Simulation summary

| Compound | Symmetry | System | Theory | Remark | Result | experimental value |
|---|---|---|---|---|---|---|
| trigonal Sn₂PtTe₃S₂Se | P3m1 | - | LDA | - | computed band-gap energy 0.00 eV | - |
| geikielite (MgTiO₃) | - | - | r2SCAN | - | B_0 179 GPa | bulk modulus = 161 GPa (single crystal, high-pressure single-crystal X-ray diffraction) |
| hcp Hf | - | (101̄0)-plane biaxial strain: +1.5%, cell clamped out of plane | PBEsol | - | mean NN distance 3.127 Å; d_min(Hf–first shell) 3.127 Å; maximum first-shell bond length around hafnium 3.204 Å | - |
| InAl2As3 | P3m1 | - | LDA | - | computed minimum vertical band gap 0.841 eV | - |
| monoclinic Ta₂Pt₂SSe₇ | Pm | ε_biax = +0.75% in the (001) plane | PBE+D3(BJ) | - | unit cell dimension a 6.084 Å; b 3.576 Å; unit-cell edge length c 11.45 Å; density ρ 8.913 g/cm^3; mean NN distance 2.504 Å; d_min(Pt–first shell) 2.397 Å | - |
| YAgOS | I-4m2 | - | PET-MAD-S 1.6 (machine-learned potential) | - | mean atomic volume 18.0 Å³ per atom | - |
| rhombohedral Ge₂Sn₃ | R3̄m | - | r2SCAN | - | density ρ 5.532 g/cm^3; mean NN distance 2.646 Å; unit cell dimension a 4.398 Å; unit-cell edge length c 53.90 Å; avg. NN distance at the Sn site (4 neighbors) 2.725 Å | - |
| trigonal ZrSiC₂ | P3m1 | - | MACE-MPA-0 (machine-learned potential) | - | mean atomic volume 13.4 Å³ per atom | - |
| orthorhombic Cs₄GaVAs₄ | I222 | ε_biax = -2.4% in the (010) plane | PBEsol | - | maximum first-shell bond length around arsenic 2.482 Å; ε_⊥ (normal to the (010) plane) 2.781 % | - |
| VWSe₄ | - | nanosheet, in-plane strain: +4%, biaxial | vdW-DF-cx | - | density of states within about 0.2 eV of the Fermi energy 0.566 states/eV per atom; spin polarization around the Fermi energy -9.13 %; maximum local spin moment 0.304 Bohr magnetons | - |
| tetragonal BaSrCu₄O₄ | I4̄m2 | - | revPBE | doubtful: it includes the strain energy of another functional's geometry | formation energy -1.20 eV/atom | - |
| tetragonal Cd₂Sn₂SeTe₃ | P4/mmm | - | MACE-MPA-0 (machine-learned potential) | - | C44 14.51 GPa | - |
| tetragonal GeSb₂S₂Te₂ | I4̄m2 | - | PBEsol | - | mean atomic volume 25.7 Å³ per atom | - |
| MgPbO₂ | - | nanosheet, in-plane strain: +3%, biaxial | PET-OMAD-S (machine-learned potential) | - | E(ε) − E(0) 18.63 meV/atom; avg. in-plane σ_2D (tension > 0) 2.376 N/m | - |
| monoclinic Bi₂Ni₄O₉ | P2₁ | - | PBE+U | - | magnetization M 0.00 μ_B/atom | - |
| tetragonal HfO₂ | - | - | PET-OMat-S (machine-learned potential) | - | B_0 177 GPa | HfO2 (PbCl2 type, Pnma): bulk modulus = 340 GPa |
| tetragonal ReMoO₆ | P4/nmm | ε_biax = -1.5% in the (001) plane | MACE-MPA-0 (machine-learned potential) | - | E(ε) − E(0) 8.176 meV/atom; average in-plane normal stress (+ tensile, − compressive) -6.064 GPa | - |
| tetragonal SnSiO₄ | P4̄2₁m | - | PBEsol | - | computed minimum vertical band gap 2.021 eV | - |
| triclinic CuWO₄ | P1̄ | ε_biax = +3% in the (010) plane | MS2 | - | maximum local spin moment 0.705 Bohr magnetons | unstrained CuWO4 (triclinic cuproscheelite, P-1): ordered moment = 0.67 μB (for Cu) |
| Bi2TeSe | P3m1 | +2% biaxial strain in the (0001) plane | GLLB-SC | - | computed band-gap energy 0.16 eV | - |
| orthorhombic GaLuO₃ | Imm2 | - | MACE-MPA-0 (machine-learned potential) | - | lowest zone-center optical phonon frequency (negative if imaginary) -111.1 cm⁻¹ | - |
| tetragonal Al₅InN₆ | P4/mmm | - | HSE06@PBE | - | computed minimum vertical band gap 4.859 eV | - |
| orthorhombic FeCoPd | Imm2 | - | WC | - | density of states within about 0.2 eV of the Fermi energy 1.078 states/eV per atom; Fermi velocity averaged over the Fermi surface 2.533 10⁵ m/s; spin polarization around the Fermi energy -73.25 %; maximum local spin moment 2.771 Bohr magnetons | - |
| trigonal CdHgZn₂S₄ | P3m1 | - | r2SCAN | - | mean atomic volume 22.5 Å³ per atom | - |
| cubic SrTiO3 | Pm-3m | - | PBE | - | unit cell dimension a 3.942 Å; density ρ 4.972 g/cm^3; mean NN distance 2.134 Å | a = 3.901 Å (cubic perovskite, ceramic, 300 K, powder XRD), density = 5.11 g/cm³ (theoretical full density) |
| trigonal Al₈Te₂Se₃S₃ | P3m1 | - | MACE-MPA-0+D3(BJ) (machine-learned potential) | - | formation energy -0.62 eV/atom | - |
| InGaAs2 | Cm | +1.6% uniaxial strain along [010], other dimensions held | PBEsol | - | mean NN distance 2.510 Å; d_min(As–first shell) 2.457 Å; maximum first-shell bond length around arsenic 2.646 Å | - |
| L10 NiFe | P4/mmm | -1.5% biaxial strain in the (100) plane | PBE | - | density of states within about 0.2 eV of the Fermi energy 0.628 states/eV per atom; Fermi velocity averaged over the Fermi surface 4.635 10⁵ m/s; spin polarization around the Fermi energy -25.36 %; maximum local spin moment 2.506 Bohr magnetons | unstrained Fe0.5Ni0.5 (alloy, Fm-3m): ordered moment = 2.6 μB (for Fe, neutron diffraction and magnetometry) |
| tetragonal BaMn₂Bi₂ | I4/mmm | ε_biax = +2.4% in the (100) plane | PBEsol | - | magnetization M 0.00 μ_B/atom | - |
| In2SbF | P4/nmm | - | PBEsol | - | mean atomic volume 23.8 Å³ per atom | - |
| trigonal In₄GaAlAs₆ | P3m1 | - | PET-MAD-S 1.6 (machine-learned potential) | - | mean atomic volume 26.6 Å³ per atom | - |
| monoclinic ZrSiO₄ | P2 | - | PBEsol | - | computed minimum vertical band gap 4.617 eV | - |